First-principles data

PET-OMat-S (machine-learned potential) predicts that tetragonal Ni₂PdCuIn₈ (P422) has a lowest zone-center optical phonon frequency (negative if imaginary) of 45.50 1/cm.
PBEsol predicts that Be2ZnSSe2 (Cmc21) has a hole effective mass (harmonic mean over directions) of 0.478 m_0.
PBEsol predicts that rhombohedral HfTi₃WC₅ (R3m) has a calculated electronic band gap of 0.00 eV.
M06-SX gives trigonal MgHg₅Te₆ (P3m1) (uniaxial [112̄0] strain of +0.5%) a calculated electronic band gap of 0.39 eV.
RS-DDH gives triclinic C₆H₁₄N₄O₄S₂ (P1̄) a calculated electronic band gap of 5.35 eV.
PET-MAD-S 1.6 (machine-learned potential) predicts that monoclinic ordered LaLiSi₀.₂₅Ge₀.₇₅ (C2) has a formation energy of -0.54 eV per atom.
PBEsol predicts that rhombohedral GaAl₆Sb₄As₃ (R3m) (-1.5% (0001) biaxial strain) has a mean atomic volume of 25.8 Å^3/atom.
HSE12 predicts that orthorhombic Mn₃Sn₂ (Pnma) (-0.75% (001) biaxial strain) has an electronic DOS in a window of about ±0.4 eV centered on the Fermi energy of 0.281 states/eV per atom, a spin polarization P close to the Fermi level of -2.13 % and a maximum atom-resolved spin moment of 4.438 μ_B. When unstrained Mn3Sn2 (Pnma) is measured, the ordered moment is 2.3 μB (powder, for Mn, neutron diffraction at low temperature).
r2SCAN predicts that hexagonal Nb₃AlN₂ (P6₃/mmc) has a formation energy of -0.87 eV per atom.
r2SCAN predicts that tetragonal CaRhCoP₂ (I4̄m2) (under an applied pressure of 4 GPa) has a lattice constant a of 3.927 Å, a unit-cell parameter c of 9.436 Å, a mass density of 6.023 g/cm3, a mean NN distance of 2.444 Å, a smallest first-neighbour distance of cobalt of 2.303 Å and a largest Co–ligand distance in the first coordination shell of 2.303 Å.
r2SCAN gives triclinic Sn₂TiGe₃Se₁₂ (P1) (using the Sn₂SiGe₃Se₁₂ cell parameters) a mean NN distance of 2.386 Å and a mean distance d_avg of the 4 nearest atoms from the Ti site of 2.404 Å.
HSE06 gives monoclinic ordered Sn₁.₅Si₁.₅N₄ (Pm) an electron effective mass of 0.32 m_0.
SG4 predicts that orthorhombic ordered Al₀.₅Ga₀.₅ (Cmcm) (using the AlSb cell parameters) (remark: without LO-TO splitting) has an ω_max(Γ) of 189 1/cm.
PBEsol gives tetragonal Zn₄MnSe₄Te (I4̄) a Debye temperature derived from elastic moduli of 244.2 K.
LDA gives tetragonal FePt₃Cd₂ (P4/mmm) a total magnetic moment per atom of 0.58 μ_B/atom.
r2SCAN gives monoclinic Pd₂Ni₃In₂ (C2/m) a bulk elastic modulus of 159 GPa.
r2SCAN predicts that VIrCoGe (P4mm) (remark: doubtful: the cell is unstable against strain in DFT) has an elastic tensor component C11 of 174.0 GPa, an elastic tensor component C12 of 304.4 GPa, an elastic tensor component C13 of 152.1 GPa, an elastic tensor component C33 of 411.9 GPa and an elastic tensor component C44 of 48.56 GPa.
optB86b-vdW predicts that orthorhombic CrIrTe (Cmcm) (under an applied pressure of 4 GPa) has a mean atomic volume of 18.8 Å^3/atom.
PET-MAD-S 1.6 (machine-learned potential) gives cubic Ca₆AlSnO₂ (Fm3̄m) (-1.5% (001) biaxial strain) a mean atomic volume of 22.1 Å^3/atom.
PBEsol predicts that rhombohedral Co₃BiO₈ (R3̄m) (under an applied pressure of 20 GPa) has a total magnetic moment per atom of 0.17 μ_B/atom.
PBEsol gives tetragonal In₅CN₄ (I4/m) (+0.75% (110) biaxial strain) an electronic DOS in a window of about ±0.2 eV centered on the Fermi energy of 0.456 states/eV per atom, a strain energy of 1.185 meV per atom and an average in-plane stress (σxx + σyy)/2 (tensile > 0) of 2.198 GPa.
RS-DDH gives monoclinic C₃H₃BrN₂O₃ (P2₁/m) a calculated lowest direct band-gap energy E_dir of 5.992 eV.
HSE06 gives tetragonal Ge₂SiN₄ (I4̄2d) (uniaxial ε_[001] = +2%, ε⊥ = 0) (remark: doubtful: two programs disagree under PBEsol) a strain energy of 4.346 meV per atom.
HSE06 predicts that rhombohedral CdIn₄P₄S (R3m) (+2% (0001) biaxial strain) has an out-of-plane strain normal to (0001) of -1.202 %.
rVV10 gives BiSb3S3 (R-3m) an electronic DOS in a window of about ±0.4 eV centered on the Fermi energy of 0.119 states/eV per atom.
r2SCAN predicts that tetragonal Cu₂CdGeTe₄ (I4̄) (-3% (001) biaxial strain) has a calculated electronic band gap of 0.00 eV.
r2SCAN predicts that orthorhombic VSiCSn (Pmm2) has a formation energy of 0.68 eV per atom.
PBEsol predicts that tetragonal ZnV₂O₄ (I4₁/amd) (under an applied pressure of 2 GPa) has a total magnetic moment per atom of 0.00 μ_B/atom.
PET-MAD-S 1.6 (machine-learned potential) predicts that monoclinic CaLa₃Pt₂Si₂ (Cm) has a bulk elastic modulus of 64 GPa.
r2SCAN gives orthorhombic Ti₂CuAl (Pmmm) (under an applied pressure of 8 GPa) an electronic DOS in a window of about ±0.2 eV centered on the Fermi energy of 0.738 states/eV per atom.
PET-OMat-S (machine-learned potential) predicts that ZrAl3-type Pd₃In (I4/mmm) has a mean atomic volume of 16.4 Å^3/atom.
rSCAN predicts that tetragonal Fe₃N₂ (I4/mmm) (spin-restricted) has an electronic DOS in a window of about ±0.4 eV centered on the Fermi energy of 1.466 states/eV per atom.